Simulation summary

Measurements on Y2Mo4O15 (P21/c) find a = 6.811, b = 9.583, c = 10.512 Å (monoclinic, single crystal, 293 K, single-crystal X-ray diffraction, on the paper's own axes). According to rev-vdW-DF2, Y₂Mo₄O₁₅ (space group P2₁/c) has a lattice parameter along the a axis of 6.810 angstrom, a b of 9.640 angstrom, a lattice parameter c of 10.575 angstrom and a β angle of 105.50 degrees.

Experiment gives CdS (F-43m) a = 5.825 Å (cubic, 300 K). At the r2SCAN+rVV10 level, hawleyite (CdS) shows a lattice parameter along the a axis of 5.851 angstrom.

As measured, ReCl3 (R-3m) has a = 10.33, c = 20.36 Å (single crystal, high-temperature form, hexagonal axes, X-ray diffraction). According to MS2, ReCl3 (space group R-3m) (remark: it relaxed far from the starting structure) has a lattice parameter along the a axis of 10.223 angstrom and a lattice parameter c of 22.799 angstrom.

Experimentally, SrGe2 (P-3m1) has a = 4.104, c = 5.165 Å (experimental value quoted from Evers et al.). According to DFT-PBEsol, EuGe2-type SrGe₂ has a lattice parameter along the a axis of 4.111 angstrom and a lattice parameter c of 5.061 angstrom.

Experiment gives Li2In2GeS6 (Cc) a = 12.165, b = 7.084, c = 12.131 Å (single crystal, 296 K, single-crystal diffraction, on the paper's own axes). At the DFT-PBEsol level, Li₂In₂GeS₆ (space group Cc) shows a lattice parameter along the a axis of 12.158 angstrom, a b of 7.089 angstrom, a lattice parameter c of 12.120 angstrom and a β angle of 110.38 degrees.

As measured, Ti3AlC2 (P63/mmc) has a = 3.07, c = 18.57 Å (MAX phase). At the r2SCANh level, Ti₃AlC₂ (space group P6₃/mmc) shows a lattice parameter along the a axis of 3.062 angstrom and a lattice parameter c of 18.563 angstrom.

Experiment gives K3GdF6 (P21/c) a = 6.376, b = 6.592 Å (single crystal, single-crystal X-ray diffraction, on the paper's own axes). At the DFT-HSE06 level, K₃GdF₆ (space group P2₁/c) shows a lattice parameter along the a axis of 6.393 angstrom, a b of 6.647 angstrom, a lattice parameter c of 11.059 angstrom and a β angle of 124.06 degrees.

Experimentally, CaF2 (Fm-3m) has a = 5.462 Å (fluorite). According to DFT-PBEsol, fluorite CaF₂ has a lattice parameter along the a axis of 5.415 angstrom.

Experimentally, NdScO3 (Pnma) has a = 5.776, b = 8.003, c = 5.576 Å (orthorhombic perovskite, Pnma setting, powder X-ray diffraction, on the paper's own axes). At the DFT-PBEsol level, perovskite NdScO₃ shows a lattice parameter along the a axis of 5.767 angstrom, a b of 7.970 angstrom and a lattice parameter c of 5.544 angstrom.

Experiment gives YB4 (P4/mbm) a = 7.098, c = 4.018 Å (UB4 type, 298 K). According to DFT-PBE, YB₄ (space group P4/mbm) has a lattice parameter along the a axis of 7.102 angstrom and a lattice parameter c of 4.022 angstrom.

When RhAl (Pm-3m) is measured, a = 2.99 Å (CsCl type). According to rVV10, B2 RhAl has a lattice parameter along the a axis of 3.018 angstrom.

Experiment gives VCl3 (R-3) a = 6.02, c = 17.38 Å (DO5). According to SCAN, VCl3 (space group R-3) has a lattice parameter along the a axis of 6.107 angstrom and a lattice parameter c of 17.836 angstrom.

At the SCAN level, δ-Y₂S₃ (space group P2₁/m) shows a lattice parameter along the a axis of 10.188 angstrom, a b of 4.030 angstrom, a lattice parameter c of 17.626 angstrom and a β angle of 98.65 degrees.

When AgAlTe2 (I-42d) is measured, a = 6.309, c = 11.85 Å (chalcopyrite, 298 K). According to DFT-HSE06, AgAlTe₂ (space group I4̄2d) has a lattice parameter along the a axis of 6.376 angstrom and a lattice parameter c of 12.106 angstrom.

In experiments on Bi4Ge3O12 (I-43d), a = 10.527 Å (eulytite type). According to revPBE+D3, BGO (Bi₄Ge₃O₁₂) has a lattice parameter along the a axis of 10.546 angstrom.

As measured, EuOs4Sb12 (Im-3) has a = 9.319 Å (X-ray diffraction). According to revPBE, EuOs₄Sb₁₂ (space group Im3̄) has a lattice parameter along the a axis of 9.476 angstrom.

Experiment gives CuRh2S4 (Fd-3m) a = 9.88 Å (cuprorhodisite). At the DFT-r2SCAN level, spinel CuRh2S4 (space group Fd-3m) shows a lattice parameter along the a axis of 9.804 angstrom.

According to SCAN, alpha-Nb₂C (space group Pnma) has a lattice parameter along the a axis of 10.963 angstrom, a b of 3.088 angstrom and a lattice parameter c of 4.964 angstrom.

As measured, RbAg2SbS4 (P3221) has a = 6.63, c = 16.7 Å (diffraction). At the r2SCAN+D3 level, RbAg₂SbS₄ (space group P3₂21) shows a lattice parameter along the a axis of 6.617 angstrom and a lattice parameter c of 16.616 angstrom.

At the DFT (LDA) level, NaYbP₂S₆ (space group P1̄) shows a lattice parameter along the a axis of 6.727 angstrom, a b of 6.932 angstrom, a lattice parameter c of 8.833 angstrom, a unit-cell parameter α of 88.15 degrees, a β angle of 87.53 degrees and a unit-cell parameter γ of 89.42 degrees.

Experiment gives BiPS4 (Ibca) a = 10.601, b = 11.112, c = 19.661 Å (diffraction, on the paper's own axes). At the r2SCAN0 level, BiPS₄ (space group Ibca) shows a lattice parameter along the a axis of 11.157 angstrom, a b of 10.641 angstrom and a lattice parameter c of 20.029 angstrom.

When Yb2CdS4 (Fd-3m) is measured, a = 11.068 Å (spinel). At the vdW-DF-cx level, Yb₂CdS₄ thiospinel shows a lattice parameter along the a axis of 11.049 angstrom.

As measured, CsIO3 (R3m) has a = 6.605, c = 8.087 Å (296 K, diffraction). At the vdW-DF3-opt2 level, CsIO₃ (space group R3m) shows a lattice parameter along the a axis of 6.525 angstrom and a lattice parameter c of 8.023 angstrom.

Measurements on URu2Si2 (I4/mmm) find a = 4.196, c = 9.745 Å (diffraction). According to DFT-PBE, URu₂Si₂ (space group I4/mmm) has a lattice parameter along the a axis of 4.151 angstrom and a lattice parameter c of 9.569 angstrom.